Within DFT (PBEsol), hexagonal Ba₃As₂Bi (No. 189) is found to have a mean atomic volume of 37.9 Å3/atom.

MnRuRhGa (R3m) (at 3 GPa) was studied in DFT (PBEsol), where its mean atomic volume equals 13.0 Å3/atom.

cubic PtSbS (No. 198) (under an applied pressure of 4 GPa) was studied in DFT-LDA, where its mean atomic volume equals 18.7 Å3/atom.

trigonal intermetallic Co₃CuAl₄ (No. 156) was studied in rVV10, where its mean atomic volume equals 13.2 Å3/atom.

orthorhombic intermetallic Zr₂CrMnCo₂ (No. 63) (ε_biax = -3% in the (100) plane) was studied in SevenNet-l3i5 (machine-learned potential), where its mean atomic volume equals 13.8 Å3/atom.

Within MACE-MPA-0 (machine-learned potential), monoclinic intermetallic NiNb₄ (No. 12) is found to have a mean atomic volume of 16.9 Å3/atom.

trigonal GaIn₇Te₃Se₅ (No. 156) (ε_biax = -1.5% in the (0001) plane) was studied in MACE-MPA-0+D3(BJ) (machine-learned potential), where its mean atomic volume equals 30.7 Å3/atom.

Within MACE-MPA-0 (machine-learned potential), tetragonal intermetallic FeIr₂Al₄ (No. 131) is found to have a mean atomic volume of 14.5 Å3/atom.

trigonal intermetallic Ni₂Pd₄Au₃In₃ (No. 156) was studied in PET-OMat-S (machine-learned potential), where its mean atomic volume equals 16.6 Å3/atom.

orthorhombic cesium aluminum telluride CsAlTe₂ (No. 40) was studied in PET-OMAD-S (machine-learned potential), where its mean atomic volume equals 43.9 Å3/atom.

BeSe2 (Pa-3) (at 2 GPa) was studied in PBEsol+D3, where its mean atomic volume equals 16.1 Å3/atom.

Within DFT (r2SCAN), rhombohedral tantalum indium selenide Ta₃In₂Se₆ (No. 155) is found to have a mean atomic volume of 23.9 Å3/atom.

Within r²SCAN+D3(BJ), beta-TeO2 (Pbca) (at 6 GPa) is found to have a mean atomic volume of 13.5 Å3/atom. In experiments on TeO2 (Pbca) at ambient pressure, the volume is 15.36 Å³/atom (diffraction).

Within DFT (r2SCAN), rhombohedral intermetallic W₂CoAl₃ (No. 166) is found to have a mean atomic volume of 13.5 Å3/atom.

tetragonal gold silicide Au₆Si (No. 123) was studied in PET-OMat-S (machine-learned potential), where its mean atomic volume equals 18.1 Å3/atom.

orthorhombic intermetallic Sr₉Cd₄Bi₉ (No. 55) (ε_biax = -1% in the (010) plane) was studied in optB88-vdW, where its mean atomic volume equals 35.7 Å3/atom.